Calculated properties

## ordered InTe0.5Se0.5 (space group No. 160), 2D sheet, 1-layer
HSE06@PBE results
theoretical smallest valence-to-conduction band gap at the same k-point: 1.786 eV

## monoclinic NaOH (space group P21/m), (010) surface, 5.1 Å film
HSE06@PBE results
theoretical smallest valence-to-conduction band gap at the same k-point: 4.081 eV

## alpha-gallium oxide, (10-11) surface plane, 6.3 Å thick film
DFT-PBE results
theoretical smallest valence-to-conduction band gap at the same k-point: 2.393 eV
observed: bulk Ga2O3 (α (corundum), R-3c): smallest direct gap 5.3 eV

## titanium dioxide (space group No. 62), (010) surface plane, 9.4 Å thick film
DFT-HSE06 results
theoretical smallest valence-to-conduction band gap at the same k-point: 4.628 eV
observed: bulk TiO2 (anatase, I41/amd): smallest direct gap 3.5 eV

## ordered CdS0.8Te0.2 (space group No. 160), (11-20) surface plane, 8.4 Å thick film
DFT (LDA) results
theoretical smallest valence-to-conduction band gap at the same k-point: 1.358 eV
observed: CdS0.8Te0.2 (alloy, wurtzite, P63mc): optical gap 2.0 eV (film, direct allowed transition, optical transmission)

## mercury sulfide (space group No. 186), (10-10) surface plane, 7.2 Å thick film
revTPSS results
theoretical smallest valence-to-conduction band gap at the same k-point: 0.541 eV
observed: bulk HgS (α, P3121): band gap 2.03 eV (direct)

## Y3C2I (space group No. 164), (11-20) surface plane, 3.7 Å thick film
HSEsol results
theoretical smallest valence-to-conduction band gap at the same k-point: 0.373 eV

## potassium iodide, (001) slab, film thickness ~10 Å
PBE+D3(BJ) results
theoretical smallest valence-to-conduction band gap at the same k-point: 4.036 eV

## Ca2PbO4 (space group Pbam), (010) surface, 19.8 Å film
HSE06@PBE results
theoretical smallest valence-to-conduction band gap at the same k-point: 2.858 eV

## MgCd2ZnTe4 (space group Cm)
DFT-PBE results
theoretical smallest valence-to-conduction band gap at the same k-point: 1.003 eV

## InAl2N3, (11-20) film, about 10 Å thick (on the ordered crystal's own axes)
HSE06@PBE results
theoretical smallest valence-to-conduction band gap at the same k-point: 2.157 eV

## hafnium silicate (space group No. 141), (110) surface plane, 7.0 Å thick film
HSE06@PBE results
theoretical smallest valence-to-conduction band gap at the same k-point: 6.083 eV

## ZrSnS4 (space group No. 10)
r2SCANh results
theoretical smallest valence-to-conduction band gap at the same k-point: 1.325 eV

## chalcopyrite cadmium tin arsenide, (110) surface plane, 6.5 Å thick film
DFT-HSE06 results
theoretical smallest valence-to-conduction band gap at the same k-point: 1.038 eV
observed: bulk CdSnAs2 (chalcopyrite, I-42d): band gap 0.26 eV (0 K)

## cadmium chloride (space group No. 166), 2D sheet, 3 ML
r2SCAN+rVV10 results
theoretical smallest valence-to-conduction band gap at the same k-point: 4.320 eV
observed: bulk CdCl2 (R-3m): band gap 6.4 eV (single crystal, near-normal-incidence reflectance)

## actinium nitride (space group No. 186), (10-10) surface plane, 3.7 Å thick film
DFT-PBEsol results
theoretical smallest valence-to-conduction band gap at the same k-point: 0.625 eV

## PdSeS (space group No. 14), (010) surface plane, 5.8 Å thick film
DFT-PBEsol results
theoretical smallest valence-to-conduction band gap at the same k-point: 0.752 eV
observed: bulk PdSeS (alloy, Pbca): band gap 0.65 eV

## Mg2SnSiN4 (space group No. 82), (100) surface plane, 4.7 Å thick film
DFT-HSE06 results
theoretical smallest valence-to-conduction band gap at the same k-point: 1.748 eV

## ordered AlAs0.5P0.5 (space group No. 156), (11-20) surface plane, 3.9 Å thick film
HSE06@PBE results
theoretical smallest valence-to-conduction band gap at the same k-point: 3.027 eV

## Ge2Si3 (space group C2/m), (001) surface, 16.0 Å film, hydrogen-capped
AM05 results
theoretical smallest valence-to-conduction band gap at the same k-point: 1.034 eV

## ordered CdS0.8Se0.2 (space group No. 160), (11-20) surface plane, 4.2 Å thick film
DFT-PBE results
theoretical smallest valence-to-conduction band gap at the same k-point: 2.050 eV

## Cd3SSe2 (space group No. 119), (100) surface plane, 6.5 Å thick film
HSE06@PBE results
theoretical smallest valence-to-conduction band gap at the same k-point: 2.312 eV

## HfOTe (space group P3m1), (11-20) surface, 7.1 Å film
optB88-vdW results
theoretical smallest valence-to-conduction band gap at the same k-point: 1.638 eV

## ilmenite-type zinc metatitanate, (0001) surface plane, 9.2 Å thick film
DFT-HSE06 results
theoretical smallest valence-to-conduction band gap at the same k-point: 4.986 eV
observed: bulk ZnTiO3 (R-3): band gap 3.1 eV